Within r2SCAN+rVV10, BaSb2 in P2_1/m is found to have an average volume per atom of 35.3 Å³/atom. As measured, BaSb2 (P21/m) has a volume of 34.73 Å³/atom (293 K, diffraction).
ordered Sr0.5Ca0.5Ge2 in Immm was studied in r2SCAN meta-GGA, where its average volume per atom equals 24.6 Å³/atom.
Within r2SCAN meta-GGA, La2Sc3Rh2 in C2/m is found to have an average volume per atom of 24.5 Å³/atom.
Within r2SCAN meta-GGA, Zr4Co2In5 in P2/m is found to have an average volume per atom of 20.3 Å³/atom.
Cu6MnSe8Ta in F-43m was studied in r2SCAN meta-GGA, where its average volume per atom equals 22.4 Å³/atom.
Within r2SCAN meta-GGA, In2MnZr6 in P-62m is found to have an average volume per atom of 22.1 Å³/atom.
Br6Cs3V in R-3c was studied in r2SCAN+U+rVV10, where its average volume per atom equals 40.2 Å³/atom.
C10H10O2S2 in C2/c was studied in r2SCAN+rVV10, where its average volume per atom equals 10.1 Å³/atom. In the lab, it shows a volume of 10.54 Å³/atom (153 K, diffraction).
BNaP2Rb2 in C2/m was studied in r2SCAN+rVV10, where its average volume per atom equals 28.7 Å³/atom.
BeH12N6Na4 in Fdd2 was studied in r2SCAN meta-GGA, where its average volume per atom equals 9.1 Å³/atom.
Within r2SCAN meta-GGA, ordered Ge0.25Si0.75 in P-4m2 is found to have an average volume per atom of 20.7 Å³/atom.
Within r2SCAN meta-GGA, CuSe4Ti2 in Fd-3m is found to have an average volume per atom of 20.8 Å³/atom.
KUSe3S in P21/m was studied in r2SCAN+rVV10, where its average volume per atom equals 27.1 Å³/atom.
Ni2PdSc4Zn in R-3m was studied in r2SCAN meta-GGA, where its average volume per atom equals 16.9 Å³/atom.
AsBi2SSr6 in P2_1/c was studied in r2SCAN+rVV10, where its average volume per atom equals 36.5 Å³/atom.
GaIr2Ni8 in C2/m was studied in r2SCAN meta-GGA, where its average volume per atom equals 11.5 Å³/atom.
Within r2SCAN meta-GGA, BiCuIO6 in C2/c is found to have an average volume per atom of 13.0 Å³/atom.
Within r2SCAN meta-GGA, FePdV2 in P4/mmm is found to have an average volume per atom of 12.9 Å³/atom.
Within r2SCAN+U, MnNiO4Zn in P4_122 is found to have an average volume per atom of 10.1 Å³/atom.
Within r2SCAN+rVV10, C8H12N2O3 in P2_1 is found to have an average volume per atom of 7.5 Å³/atom.
FeNi2 in Cmcm was studied in r2SCAN meta-GGA, where its average volume per atom equals 11.0 Å³/atom.
Within r2SCAN meta-GGA, Ga4In4Sn in I4/mmm is found to have an average volume per atom of 22.8 Å³/atom.
Bi2Si2Zr5 in Cmce was studied in r2SCAN meta-GGA, where its average volume per atom equals 21.6 Å³/atom.
BrCl4La4N in C2/m was studied in r2SCAN+rVV10, where its average volume per atom equals 27.4 Å³/atom.